LiLa2NbO6 [P21/c]; r2SCAN meta-GGA; volume: 13 Å³ per atom
Sc2In3Ga2N7 [I4mm]; PET-OMat-S (machine-learned potential); volume: 12 Å³ per atom
SmSF [#129], pressurized to 16 GPa; MACE-MPA-0 (machine-learned potential); volume: 16 Å³ per atom [observed: SmSF (P4/nmm) at ambient pressure: volume 17.18 Å³/atom (diffraction)]
SnAg [#194]; DFT (PBEsol); volume: 22 Å³ per atom
Cu3Ta2 [#139]; DFT (PBEsol); volume: 14 Å³ per atom
ZnMnF4 [#15]; HSE06 hybrid DFT; volume: 12 Å³ per atom
SnIn2AgAu2 [#160], (0001) biaxial strain, ε = -1.2%; DFT (PBEsol); volume: 22 Å³ per atom
Zr8Co2N [C2/m], +1.2% uniaxial strain along [010]; r2SCAN meta-GGA; volume: 19 Å³ per atom
VNbSc2O8 [#119]; HSE06 hybrid DFT; volume: 12 Å³ per atom
Zn4CdS2Se3 [#160], (0001) biaxial strain, ε = -2.4%; DFT (PBEsol); volume: 22 Å³ per atom
Al3NiRhPt [#99], under uniaxial strain of +2.4% in the [110] direction; DFT (PBEsol); volume: 13 Å³ per atom
PdPt5S12 [#12], under uniaxial strain of +0.8% in the [100] direction; r2SCAN+D3(BJ); volume: 19 Å³ per atom